Simulation summary

[GGA-PBEsol] karrooite (magnesium dititanate) in Cmcm, (100) plane strained biaxially by -2%: volume = 11 Å^3/atom [measured: unstrained MgTi2O5 (Cmcm): volume = 11.37 Å³/atom (diffraction)]
[GGA-PBEsol] MgSe2Zn in R3m, P = 3 GPa: volume = 23 Å^3/atom
[SevenNet-l3i5 (machine-learned potential)] MnS5Zn4 in P3m1: volume = 21 Å^3/atom
[GGA-PBEsol] CoFe in Amm2, (100) plane strained biaxially by -1.2%: volume = 11 Å^3/atom [measured: unstrained CoFe (Pm-3m): volume = 11.66 Å³/atom (diffraction)]
[PBE+D3(BJ)] AuScCl4 in C2/m: volume = 26 Å^3/atom
[revTPSS] Tl3VSe4 in I-43m: volume = 29 Å^3/atom
[PET-MAD-S 1.6 (machine-learned potential)] C3N4Ti7 in I4mm: volume = 10 Å^3/atom
[GGA-PBEsol] CrTiCN in R3m, +1% biaxial strain in the (0001) plane (remark: not the ground state): volume = 9 Å^3/atom
[GGA-PBEsol] Ba2O6PbSn in Fm-3m: volume = 15 Å^3/atom
[rev-vdW-DF2] HfZr2S3Se3 in P3m1: volume = 24 Å^3/atom
[MACE-MPA-0 (machine-learned potential)] Al3As2P in P3m1, uniaxially strained by -3% along [11-20]: volume = 22 Å^3/atom
[GFN1-xTB (tight binding)] CoNiSi4 in R-3m, uniaxially strained by +3% along [0001]: volume = 14 Å^3/atom
[GGA-PBEsol] CdCoFePb in P4mm: volume = 16 Å^3/atom
[non-SCC DFTB (tight binding)] w-boron nitride in P63mc, uniaxially strained by +0.5% along [0001]: volume = 6 Å^3/atom [measured: unstrained BN (F-43m): volume = 5.91 Å³/atom (diffraction)]
[PET-OMat-S (machine-learned potential)] Al2AsSb in P3m1, (0001) plane strained biaxially by -1%: volume = 26 Å^3/atom
[EAM (force field)] CuAl2-type Ta2Ni in I4/mcm: volume = 15 Å^3/atom [measured: volume = 15.55 Å³/atom (diffraction)]
[rVV10] MgHg3Zn2O6 in P3m1: volume = 15 Å^3/atom
[PET-OMat-S (machine-learned potential)] Mn6N2NiPt in P4/mmm, (001) plane strained biaxially by -2.4%: volume = 11 Å^3/atom
[r²SCAN] Si4TaTi3 in Pmmm, (001) plane strained biaxially by +3%: volume = 15 Å^3/atom
[GFN1-xTB (tight binding)] SSe3W2 in P2/m, (001) plane strained biaxially by -1%: volume = 18 Å^3/atom
[PET-OMat-S (machine-learned potential)] Sc3InN4 in Cmmm, +1.2% biaxial strain in the (001) plane: volume = 12 Å^3/atom
[GGA-PBEsol] spinel calcium chromite, AFM stacking of FM (001) layers: volume = 11 Å^3/atom [measured: CaCr2O4 (Pmmn): volume = 11.79 Å³/atom (diffraction)]
[r²SCAN] STeZn2 in P3m1: volume = 24 Å^3/atom
[GGA-PBEsol] YScGa6N8 in C2/m: volume = 10 Å^3/atom
[PET-OMat-S (machine-learned potential)] Cu3Ni3Sn2 in R3m: volume = 14 Å^3/atom
[LDA] Mg3O8Zn5 in Pm, uniaxially strained by +1% along [001]: volume = 11 Å^3/atom
[WC] B7CCrV in Pm: volume = 7 Å^3/atom
[GGA-PBE] O6Pb2RuZr in Pmm2: volume = 14 Å^3/atom
[PET-MAD-S 1.6 (machine-learned potential)] A15 trivanadium silicide in Pm-3n, (111) plane strained biaxially by +0.5%: volume = 13 Å^3/atom [measured: unstrained V3Si (Pm-3n): volume = 13.03 Å³/atom (diffraction)]
[LDA] Se4TiZr in I-4m2: volume = 23 Å^3/atom [measured: Se4TiZr (P2/m): volume = 23.13 Å³/atom (diffraction)]
[PET-OMat-S (machine-learned potential)] spinel MgS4Y2: volume = 25 Å^3/atom
[MACE-MPA-0 (machine-learned potential)] NbWCo6 in P-6m2, -2.4% biaxial strain in the (0001) plane: volume = 12 Å^3/atom